Compound  Space group  System  Functional  Result  experiment
gallium mononitride  -  -1.5% equibiaxial strain in (0001)  PBEsol  volume 11.1 Å³ per atom  unstrained GaN (P63mc): volume 11.52 Å³/atom (diffraction)
PdNiGeSi  P21/m  -  r²SCAN  density of states within about 0.2 eV of the Fermi level 0.345 states/eV per atom  -
KAg3Li4S4  P-43m  -  PBEsol  lowest optical phonon at the zone centre (negative if imaginary) 36.35 cm⁻¹  -
Ba2ScTaO6  P4/mmm  -  PBE  volume 14.3 Å³ per atom  -